DFT results

With PBE, we obtain for rutile TiO2 (P42/mnm) (-1.5% biaxial strain in the (001) plane) a reciprocal of the direction-averaged inverse hole effective mass of 2.069 m₀, a strain energy per atom of 5.202 meV per atom and a direction-averaged in-plane stress σip (positive for tension) of -5.288 GPa. As measured, unstrained TiO2 (anatase, I41/amd) has a hole mass of 0.8 m_e (298 K).
Calculations on ScAl₅N₆ (C2/m) (-1% strain applied along the [010] axis) with mBJ yield a reciprocal of the direction-averaged inverse hole effective mass of 0.620 m₀.
With r2SCAN+rVV10, we obtain for a nanosheet of titanium(III) oxybromide (TiOBr) a theoretical band gap of 0.00 eV.
With vdW-DF-C09, we obtain for ordered CuInS₁.₅Se₀.₅ (C2) a cell volume per atom of 22.0 Å³ per atom.
Calculations on a nanosheet of ordered Sn₀.₅Ge₀.₅Se (biaxially strained in plane by +4%) with HSE06 yield a theoretical band gap of 1.70 eV.
With MACE-MPA-0 (machine-learned potential), we obtain for LuAlO3 (R-3c) a cell volume per atom of 10.0 Å³ per atom.
Calculations on FeAl₃B₆O₁₅ (R3) with r2SCAN yield a largest on-site spin moment of 4.180 μ_B.
Calculations on SrB6 (Pm-3m) (on the lattice of LaB6) with r2SCAN yield a polycrystalline longitudinal sound velocity of 9.772 km/s, a polycrystalline transverse sound velocity of 5.977 km/s and a Debye temperature from elastic constants of 905.1 K. In experiments on unstrained SrB6 (Pm-3m), the Debye temperature is 889 K.
Calculations on ordered Ta₀.₅Nb₀.₅N (Imm2) (-1% isotropic strain within the (100) plane) with PBE yield a DOS within ~0.2 eV of EF of 0.073 states/eV per atom.
Calculations on WMoAgAl₅ (P4/mmm) (+1.2% isotropic strain within the (100) plane) with LDA yield a DOS within ~0.2 eV of EF of 0.193 states/eV per atom, a strain energy per atom of 2.997 meV per atom and a direction-averaged in-plane stress σip (positive for tension) of 2.641 GPa.
With WC, we obtain for Hf₂TiN₃ (C2/m) (-1% strain applied along the [001] axis) a DOS within ~0.4 eV of EF of 0.337 states/eV per atom, a strain energy per atom of 1.284 meV per atom and a stress along the uniaxial loading direction (positive for tension) of -3.980 GPa.
Calculations on Cu₉In₂Sn (P-3m1) with RPBE (remark: doubtful: it includes the strain energy of another functional's geometry) yield a formation energy from the elements of 0.07 eV/atom.
Calculations on MnTe (Fm-3m) (+1.5% biaxial strain in the (111) plane) with PBEsol (remark: not the ground state) yield a cell volume per atom of 22.2 Å³ per atom. In experiments on unstrained MnTe (P63/mmc), the volume is 26.62 Å³/atom (diffraction).
Calculations on Ta₃Mo₂CrN₆ (C2/m) with r2SCAN yield a DOS within ~0.4 eV of EF of 0.355 states/eV per atom.
With PBE+D3(BJ), we obtain for 1T-zirconium(IV) selenide (P-3m1) (using the SnSe₂ cell parameters) an elastic tensor component C33 of 40.52 GPa, an elastic tensor component C44 of 13.67 GPa and an isotropic Poisson ratio (VRH) of 0.184.
With r2SCAN+D4, we obtain for wurtzite aluminium nitride (P6₃mc) a cell volume per atom of 10.3 Å³ per atom. In experiments on AlN (P63mc), the volume is 10.43 Å³/atom (diffraction).